Simulation summary

HfTi3CN2 (space group P1), -0.8% uniaxial strain along [100] by r2SCAN → volume 11.6 Å³ per atom
SrGaSiH (space group P3m1, no. 156) by SOGGA → volume 17.8 Å³ per atom [experiment: volume = 19.00 Å³/atom (diffraction)]
MgNi2O3 (space group C2/m, no. 12) by rigid-ion Morse (force field) → volume 9.3 Å³ per atom
Co2Ag2Cu3 (space group I4mm, no. 107) by PET-OMat-S (machine-learned potential) → volume 13.3 Å³ per atom
elpasolite Cs2AgInCl6 by SevenNet-0 (machine-learned potential) → volume 30.5 Å³ per atom [experiment: volume = 28.68 Å³/atom (213 K, diffraction)]
TiAl2 (space group Pmmn, no. 59), (001) plane strained biaxially by -1.5% by r2SCAN → volume 16.0 Å³ per atom [experiment: unstrained TiAl2 (Cmmm): volume = 16.09 Å³/atom (diffraction)]
BaSbAs2 (space group C2/m) by r2SCAN → volume 30.3 Å³ per atom
Pd2CuGa (space group P4/mmm), -0.8% biaxial strain in the (001) plane by PBEsol → volume 13.5 Å³ per atom
FeIn5 (space group I4/mcm, no. 140) by PBEsol → volume 21.7 Å³ per atom
TaMoRh8 (space group Cmmm, no. 65), (001) plane strained biaxially by +2% by PBEsol → volume 14.3 Å³ per atom
Ba2Sr4TiO8 (space group I4/mmm) by WC → volume 17.6 Å³ per atom
C18H10S4 (space group P-1, no. 2), at a pressure of 8 GPa by PET-OMAD-S+D3(BJ) (machine-learned potential) → volume 8.7 Å³ per atom